Computed values

In experiments on PbS0.5Se0.5 (alloy, Fm-3m), the band gap is 0.33 eV (300 K). B3PW91 predicts that ordered PbS₀.₅Se₀.₅ (space group Pm) has a theoretical largest eigenvalue gap in the neighborhood of the Fermi level of 1.302 eV and a theoretical ε(lowest unoccupied) − ε(highest occupied) of 1.302 eV.
PET-MAD-S 1.6+D3(BJ) (machine-learned potential) predicts that the (112̄0) facet of barium metatantalate (space group P3̄1m) (film thickness 5.3 Å) has a surface energy of 0.97 J m-2.
LDA predicts that a neutral Se monovacancy (site 2 of 2) in CsLi₂RbSe₂ (space group P4mm) (48-atom supercell, referenced to the pure elements) (remark: doubtful: it includes the strain energy of another functional's geometry) has an E_form of 4.38 eV.
HSE06 gives Al substituting for Ta in alpha-Ta2C (space group P-3m1) (1 in 18) (remark: doubtful: it includes the strain energy of another functional's geometry) a ΔE_sub of 1.97 eV.
LDA predicts that the (100) facet of Os₂PuSi₂ (space group I4/mmm) (film thickness 8.2 Å) has an electron work function of 4.65 eV.
mBEEF gives CoIn₄ (space group Pm3̄m) a theoretical E_g of 0.00 eV.
PBEsol gives the (100) surface of Ca2Pd2Cu (space group Fdd2) (4.8 Å film) a theoretical E_g of 0.00 eV.
PBEsol gives a neutral W monovacancy (site 3 of 4) in N₃TaW₂ (space group P3m1) (48-atom supercell, referenced to the pure elements) an E_form of 1.31 eV.
M06-SX gives W substituting for Hf (13-fold site) in Hf5Te4 (space group I4/m) (1 in 15) a mean density of states in a window of roughly ±0.4 eV centred on E_F of 0.347 states/eV per atom.
PET-OMat-S (machine-learned potential) predicts that the (112̄0) facet of Ga₂Si₂Sr (space group P3̄m1) (film thickness 4.2 Å) has a surface energy of 0.61 J m-2.
PBEsol+D3(BJ) gives the (100) facet of ordered In₀.₄Al₀.₆P (space group C2) (film thickness 8.9 Å) an EA of 3.57 eV.
HSE06 predicts that Pb on the Ge site in CuGe₂Mg₃Sc₃ (space group P31m) (1 out of 6) (remark: doubtful: it includes the strain energy of another functional's geometry) has a ΔE_sub of 1.06 eV.
LDA predicts that Mo on the Nb site in C₄Hf₄Nb (space group I4/m) (1 out of 4) has a mean density of states in a window of roughly ±0.4 eV centred on E_F of 0.407 states/eV per atom.
GAM gives neutral antisite Sb on the Ti sublattice (next to 4 In, 2 Sb and 6 Ti) in In₂SbTi₅ (space group I4/mmm) (32-atom supercell, referenced to the pure elements) (remark: doubtful: it includes the strain energy of another functional's geometry) an E_form of 0.91 eV.
PET-OMat-S (machine-learned potential) predicts that Fe₆Ni₂Pt (space group C2/m) has a Voigt–Reuss–Hill shear modulus of 38.28 GPa, a Young's modulus E in the Hill approximation of 106.3 GPa, a Poisson's ratio (Voigt–Reuss–Hill average) of 0.389, a polycrystalline longitudinal sound velocity of 4.616 km s⁻¹, a transverse acoustic velocity v_T in polycrystalline form of 1.966 km s⁻¹ and a Debye temperature from elastic wave velocities of 288.5 K.
PBEsol gives Ga on the Al site (next to 2 Co and 6 Fe) in Al₂CoFe (space group Pmma) (1 out of 16) a ΔE_sub of 0.43 eV.
r2SCAN predicts that the (100) facet of ordered Hf₀.₅Ti₀.₅N (space group C2/m) (film thickness 9.3 Å) has a mean nearest-neighbour (NN) spacing of 2.082 Å, a distance between the top and bottom atomic planes of the slab of 7.701 Å and a shortest interatomic distance of 1.963 Å.
PBEsol gives CdCl₆CsSc (space group P312) an elastic constant C33 of 16.96 GPa, an elastic constant C44 of 6.07 GPa, a Poisson's ratio (Voigt–Reuss–Hill average) of 0.338, a polycrystalline longitudinal sound velocity of 2.912 km s⁻¹, a transverse acoustic velocity v_T in polycrystalline form of 1.442 km s⁻¹ and a Debye temperature from elastic wave velocities of 150.9 K.
r2SCAN predicts that the (010) facet of BeS₃Zn₂ (space group Imm2) (film thickness 11.0 Å) has an E_vac − E_VBM of 6.25 eV.
HSE06 gives PbSSeSn (space group Cm) a mean atomic volume of 27.6 A^3/atom.
PBEsol predicts that the (010) facet of monoclinic scandium oxide fluoride (film thickness 10.2 Å) has an EA of 1.13 eV.
PET-OMAD-S (machine-learned potential) predicts that C₇Ge₃HfSi₃ (space group Cm) has a mean atomic volume of 11.7 A^3/atom.
HSE06@PBE predicts that the (112̄0) facet of ClHLi₂ (space group R3̄m) (film thickness 8.3 Å) has an E_vac − E_VBM of 6.01 eV.
HSE06 gives neutral antisite Ca on the Sr sublattice in CaIn₂Pd₄Sr (space group P6̄m2) (32-atom supercell, referenced to the pure elements) (remark: doubtful: it includes the strain energy of another functional's geometry) an E_form of -0.05 eV.
r2SCAN gives the (110) facet of CoFeNi₄ (space group Pmm2) (film thickness 4.0 Å) (remark: doubtful) a spin polarization near the Fermi level of -71.65 %.
PBEsol gives HfW4O12 (space group I4/mmm) a mean density of states in a window of roughly ±0.4 eV centred on E_F of 0.282 states/eV per atom.
HSE06 gives the (010) facet of NTiZr (space group C2/m) (film thickness 6.3 Å) an electron work function of 3.05 eV.
PBEsol predicts that BiLuO₄ (space group I4₁/a) (remark: doubtful) has an average high-frequency dielectric constant of 7.806 and a n_∞ (orientational average) of 2.794.
r2SCAN gives ClEu₂H₃ (space group P3̄m1) a maximum site-projected spin moment of 6.747 μ_B.
PBEsol gives Ag on the Ir site in AlCa₂GaIr₂ (space group C2/c) (1 out of 8) a mean density of states in a window of roughly ±0.4 eV centred on E_F of 0.452 states/eV per atom.
r2SCAN predicts that Cs on the Ba site in BaCrS₂ (space group P4/nmm) (1 out of 8) (remark: doubtful: the moment doesn't fit the electron count, so bands are partly filled on this k-mesh) has a net μ_spin per cell of 0.549 μ_B and a maximum site-projected spin moment of 3.376 μ_B.
PBEsol predicts that the (100) surface of HfTi2SiO8 (space group Imm2) (9.6 Å film) has an EA of 6.10 eV.